Simulation summary

formula	symmetry	observed	theory	remark	result
manganese metagermanate (MnGeO3)	#15	ordered moment 4.29 μB (for Mn, 4 K, neutron powder diffraction)	HSE06 hybrid DFT	-	maximum local magnetic moment 4.24 μB; magnetic polarization J 0.00 T; energetic preference for ferromagnetism over the lowest-lying alternative ordering -21 meV per magnetic atom
CrSb2O6	#15	-	r2SCAN+U	-	maximum local magnetic moment 2.44 μB; magnetic polarization J 0.00 T; energetic preference for ferromagnetism over the lowest-lying alternative ordering -8 meV per magnetic atom
V12Ni8GeSi3	#166	-	r2SCAN meta-GGA	-	maximum local magnetic moment 1.26 μB; magnetic polarization J 0.79 T; magnitude of the spin polarisation P at the Fermi energy 7 %; energetic preference for ferromagnetism over the lowest-lying alternative ordering 16 meV per magnetic atom
scheelite-type potassium tetraoxoruthenate(VII)	-	ordered moment 0.57 μB (for Ru, estimated from a single weak magnetic reflection, at 3.5 K, by neutron diffraction, on a powder)	r2SCAN meta-GGA	-	maximum local magnetic moment 0.37 μB; magnetic polarization J 0.00 T
Cs2Ir5O10	#11	-	r2SCAN meta-GGA	the magnetic order is undecided	maximum local magnetic moment 0.04 μB; magnetic polarization J 0.02 T; magnitude of the spin polarisation P at the Fermi energy 14 %; energetic preference for ferromagnetism over the lowest-lying alternative ordering 0.0 meV per magnetic atom
MnTaN	#129	-	r2SCAN meta-GGA	-	maximum local magnetic moment 2.95 μB; magnetic polarization J 0.00 T; magnitude of the spin polarisation P at the Fermi energy 0.00 %; energetic preference for ferromagnetism over the lowest-lying alternative ordering -73 meV per magnetic atom
lambda-cobalt(IV) oxide	-	-	r2SCAN meta-GGA	-	maximum local magnetic moment 0.63 μB; magnetic polarization J 0.38 T; magnitude of the spin polarisation P at the Fermi energy 100 %; energetic preference for ferromagnetism over the lowest-lying alternative ordering 23 meV per magnetic atom
Mn2GeTe4 olivine	-	-	r2SCAN+rVV10	-	maximum local magnetic moment 4.37 μB; magnetic polarization J 0.00 T; magnitude of the spin polarisation P at the Fermi energy 30 %; energetic preference for ferromagnetism over the lowest-lying alternative ordering -61 meV per magnetic atom
Ni4Al4O4(AsO3)(AsO4)3	#1	-	r2SCAN+U	-	maximum local magnetic moment 1.71 μB; magnetic polarization J 0.00 T; energetic preference for ferromagnetism over the lowest-lying alternative ordering -3.9 meV per magnetic atom
TiAu	P4/mmm	TiAu (Pmma): ordered moment 0.15 μB (for Ti, at 2 K, by neutron diffraction, on a polycrystal)	r2SCAN meta-GGA	-	maximum local magnetic moment 0.80 μB; magnetic polarization J 0.00 T; magnitude of the spin polarisation P at the Fermi energy 0.00 %; energetic preference for ferromagnetism over the lowest-lying alternative ordering -7.9 meV per magnetic atom
Fe2Ni3Al	C2/m	-	r2SCAN meta-GGA	-	maximum local magnetic moment 2.89 μB; magnetic polarization J 1.20 T; magnitude of the spin polarisation P at the Fermi energy 36 %; energetic preference for ferromagnetism over the lowest-lying alternative ordering 41 meV per magnetic atom
silver nickel oxide (AgNiO2)	#8	AgNiO2 (2H delafossite, charge-ordered tripled cell, P6322): ordered moment 1.552 μB (for Ni, 4 K, neutron powder diffraction)	r2SCAN meta-GGA	the magnetic order is undecided	maximum local magnetic moment 1.21 μB; magnetic polarization J 0.11 T; magnitude of the spin polarisation P at the Fermi energy 85 %; energetic preference for ferromagnetism over the lowest-lying alternative ordering 0.0 meV per magnetic atom
Mo7Se8	P-1	-	r2SCAN meta-GGA	the magnetic order is undecided	maximum local magnetic moment 1.71 μB; magnetic polarization J 0.08 T; magnitude of the spin polarisation P at the Fermi energy 43 %; energetic preference for ferromagnetism over the lowest-lying alternative ordering 1 meV per magnetic atom
EuO	Fm-3m	ordered moment 6.9 μB (rock salt, for Eu), saturation magnetisation 2.36 T (extrapolated to 0 K)	r2SCAN meta-GGA	-	maximum local magnetic moment 6.65 μB; magnetic polarization J 2.53 T; magnitude of the spin polarisation P at the Fermi energy 84 %; energetic preference for ferromagnetism over the lowest-lying alternative ordering 43 meV per magnetic atom
MnIn22SiAs8Se24	#8	-	r2SCAN+rVV10	the magnetic order is undecided	maximum local magnetic moment 4.26 μB; magnetic polarization J 0.04 T; energetic preference for ferromagnetism over the lowest-lying alternative ordering -1 meV per magnetic atom
CuCdGeO4	#14	-	HSE06 hybrid DFT	the magnetic order is undecided	maximum local magnetic moment 0.76 μB; magnetic polarization J 0.00 T; energetic preference for ferromagnetism over the lowest-lying alternative ordering 0.0 meV per magnetic atom